[DFT (PBEsol)] cubic SnMo3 in Pm-3n, lattice fixed to that of Nb3Sn: electronic density of states near the Fermi level (within about 0.2 eV) = 0.663 states/eV per atom
[DFT (r2SCAN)] orthorhombic MnTi2AgF10 in Fddd: net magnetization = 0.29 Bohr magnetons per atom
[PET-OMat-S (machine-learned potential)] monoclinic PtWTa2Si4 in Pm: B0 = 195 GPa
[TPSS] Pt2Pd3Ge2Si3 in P3m1: calculated Eg = 0.00 eV
[DFT (r2SCAN)] orthorhombic SnInAu in Amm2, -2% axial strain in the [001] direction: volume = 24.3 Å³/atom
[rigid-ion Morse (force field)] rhombohedral Sc2O3 in R-3: polycrystalline shear modulus in the Voigt-Reuss-Hill approximation = 88.84 GPa, E_Hill = 225.9 GPa, elastic tensor component C11 = 343.4 GPa, elastic tensor component C12 = 133.2 GPa, elastic tensor component C13 = 89.98 GPa, elastic tensor component C33 = 218.5 GPa [experimental value: Sc2O3 (Ia-3): shear modulus 90.52 GPa (sonic resonance), Young's modulus 221 GPa]
[DFT (PBE)] tetragonal HfGeO4 in P-4m2: heat of formation = -2.31 eV atom⁻¹
[SevenNet-0 (machine-learned potential)] anatase TiO2 in I41/amd: volume = 11.7 Å³/atom [experimental value: volume 11.17 Å³/atom (diffraction)]
[DFT (PBEsol)] orthorhombic TiZrO4 in Cmmm, +2% axial strain in the [100] direction: cell parameter a = 6.765 Å, length of lattice vector b = 6.708 Å, lattice parameter c = 3.078 Å, crystal density = 4.828 g cm⁻³, avg. NN distance rNN = 1.999 Å, minimum distance from Zr to its nearest neighbors = 2.076 Å [experimental value: unstrained TiZrO4 (orthorhombic, Pbcn): density 5.06 g/cm³]
[DFT (r2SCAN)] orthorhombic MoTi3Si8 in Amm2: electronic density of states near the Fermi level (within about 0.4 eV) = 0.377 states/eV per atom
[DFT (PBEsol)] Y2Zr2O7 in Fd-3m: volume = 12.9 Å³/atom
[DFT (PBEsol)] rhombohedral Cu2NiPt in R3m: cell parameter a = 2.622 Å, lattice parameter c = 24.77 Å, crystal density = 12.86 g cm⁻³, avg. NN distance rNN = 2.513 Å, minimum distance from Cu to its nearest neighbors = 2.465 Å, d_max from Cu to its first coordination shell = 2.655 Å
[DFT (r2SCAN)] Hf3Nb4C3N4 in Cm, -1% uniaxial strain along [010]: cell parameter a = 10.60 Å, length of lattice vector b = 3.160 Å, lattice parameter c = 9.511 Å, crystal density = 10.46 g cm⁻³, avg. NN distance rNN = 2.208 Å, minimum distance from N to its nearest neighbors = 2.166 Å
[AM05] hexagonal CO2 in P6_222: volume = 8.2 Å³/atom [experimental value: CO2 (Pa-3): volume 14.82 Å³/atom (150 K, diffraction)]
[HSE06@PBE] monoclinic PbSi3O8 in C2: calculated minimum direct band gap = 3.711 eV
[DFT (PBEsol)] tetragonal In2Sc3N5 in I4/mmm, ε_biax = +1% in the (001) plane: strain perpendicular to the (001) plane = -0.746 %